* GeOSe (Cmc21): r²SCAN+rVV10 (remark: without LO-TO splitting) top zone-centre optical mode 862 cm^-1
* cubic BaCl2 (Fm-3m): r²SCAN+rVV10 (remark: without LO-TO splitting) top zone-centre optical mode 170 cm^-1
* ThSe2 (P-62m): r²SCAN (remark: without LO-TO splitting) top zone-centre optical mode 215 cm^-1
* Zr3GeO8 (P-43m): r²SCAN (remark: without LO-TO splitting) top zone-centre optical mode 755 cm^-1
* Ra2SrBr6 (Immm): r²SCAN+rVV10 (remark: without LO-TO splitting) top zone-centre optical mode 123 cm^-1
* antiperovskite Li3OBr: r²SCAN (remark: without LO-TO splitting) top zone-centre optical mode 462 cm^-1
* phenakite-type Be2GeO4: r²SCAN+rVV10 (remark: without LO-TO splitting) top zone-centre optical mode 959 cm^-1
* α-NaAsF6: r²SCAN (remark: without LO-TO splitting) top zone-centre optical mode 684 cm^-1
* NaAlS2 (C2/c): r²SCAN+rVV10 (remark: without LO-TO splitting) top zone-centre optical mode 526 cm^-1
* beta-In2Se3 (R-3m): r²SCAN (remark: without LO-TO splitting) top zone-centre optical mode 207 cm^-1; vs measured: In2Se3 (3-layer polytype, R3m): highest zone-centre phonon = 247.5 cm⁻¹ (powder, Raman)
* KF3 (R-3m): r²SCAN+rVV10 (remark: without LO-TO splitting) top zone-centre optical mode 481 cm^-1
* Ta2B2O7(C2O4) (Cm): r²SCAN+rVV10 (remark: without LO-TO splitting) top zone-centre optical mode 1741 cm^-1
* Cs2LiBiF6 (Fm-3m): HSE (remark: without LO-TO splitting) top zone-centre optical mode 432 cm^-1
* Al(SCN)Cl2 (Pm): r²SCAN+rVV10 (remark: without LO-TO splitting) top zone-centre optical mode 2136 cm^-1
* Na2CuSbBr6 (R3): r²SCAN+rVV10 (remark: without LO-TO splitting) top zone-centre optical mode 198 cm^-1
* ThNbN3 (R3c): r²SCAN (remark: without LO-TO splitting) top zone-centre optical mode 866 cm^-1
* NaSnP (R3m): r²SCAN (remark: without LO-TO splitting) top zone-centre optical mode 314 cm^-1
* Cs2Ni3Se4 (Fmmm): r²SCAN+rVV10 (remark: without LO-TO splitting) top zone-centre optical mode 302 cm^-1
* KLa5Ti5O18 (R3): r²SCAN (remark: without LO-TO splitting) top zone-centre optical mode 806 cm^-1
* CdSbSe2I (R3m): r²SCAN (remark: without LO-TO splitting) top zone-centre optical mode 194 cm^-1
* Li3NbO4 (Pmmn): HSE (remark: without LO-TO splitting) top zone-centre optical mode 820 cm^-1
* Zn2TeS (I-42d): r²SCAN (remark: without LO-TO splitting) top zone-centre optical mode 297 cm^-1
* NaTlSe2 (I41/amd): r²SCAN (remark: without LO-TO splitting) top zone-centre optical mode 208 cm^-1
* SnGeTe2 (R3m): r²SCAN+rVV10 (remark: without LO-TO splitting) top zone-centre optical mode 160 cm^-1